* GaInPAs (space group R3m, no. 160), (11-20) surface plane, d_slab = 12.4 Å: HSE06@PBE computed energy gap 1.5 eV
* AgLiTe (space group F-43m, no. 216), (110) surface plane, d_slab = 9.2 Å: HSE06@PBE computed energy gap 2.0 eV
* Janus SnSSe: DFT-LDA computed energy gap 0.6 eV; vs experiment: SnSSe (alloy, P-3m1): band gap 1.59 eV (nanostructure, diffuse reflectance)
* BaSrInTaO6 (space group I4/mmm): revTPSS computed energy gap 0.8 eV
* PdTe2, thin film exposing the (10-10) face, ~11 Å thick, outermost Te replaced by Se: r2SCAN meta-GGA computed energy gap 0.0 eV
* AlGaAsSb (space group P3m1, no. 156), (11-20) surface plane, d_slab = 8.4 Å: GGA-PBE computed energy gap 1.2 eV
* B3 MgO: GGA-PBEsol computed energy gap 3.4 eV; vs experiment: MgO (Fm-3m): band gap 7.8 eV (direct)
* Si2N2O (space group Cmc21), (110) surface, 9.4 Å film: HSE06@PBE computed energy gap 5.1 eV
* SnGeSi4O12 (space group C222, no. 21): HSEsol computed energy gap 5.4 eV
* Mo3WTe3S2Se3 (space group Pm, no. 6): HSE06@PBE computed energy gap 1.1 eV
* GaInCu2O4 (space group P-3m1, no. 164): GGA-PBEsol computed energy gap 0.5 eV
* MoSeTe (space group P-3m1, no. 164), ultrathin sheet, N = 2 layers: HSE06@PBE computed energy gap 1.5 eV